DFT results

compound	symmetry	case	experimental value	functional	θD from elastic constants [K]
Ti	Fm-3m	-	Ti (phase not stated): Debye temperature 420 K (mostly from low-temperature calorimetry)	PET-OMat-S (machine-learned potential)	356.8
In2PAs	C2	-	-	GFN1-xTB (tight binding)	213.7
InBPSb	R3m	-	-	r²SCAN	361.2
4H-Ag	P63/mmc	initial space group P63/mmc	Ag (phase not stated): Debye temperature 215 K (35 to 873 K, calorimetric, heat capacity Debye fit)	GFN1-xTB (tight binding)	208.8
In2Ga3Al3N8	Pm	-	-	PET-OMat-S (machine-learned potential)	595.5
chalcopyrite ZnSiAs2	-	-	Debye temperature 347 K (calorimetric, specific heat)	PBEsol	364.8
Al4P2AsSb	Cm	-	-	GFN1-xTB (tight binding)	287.7
CSnO4	P21	-	-	PBE	405.8